Formula, Symmetry, experiment, Functional, Computed band gap [eV]
CuAg, "I4_1/amd, no. 141", -, DFT (LDA), 0.00
InGa4N5, "R3m, no. 160", "InGa4N5 (alloy, P63mc): band gap 2.66 eV (film, 45 nm, band-edge photoluminescence peak)", DFT-PBEsol, 0.63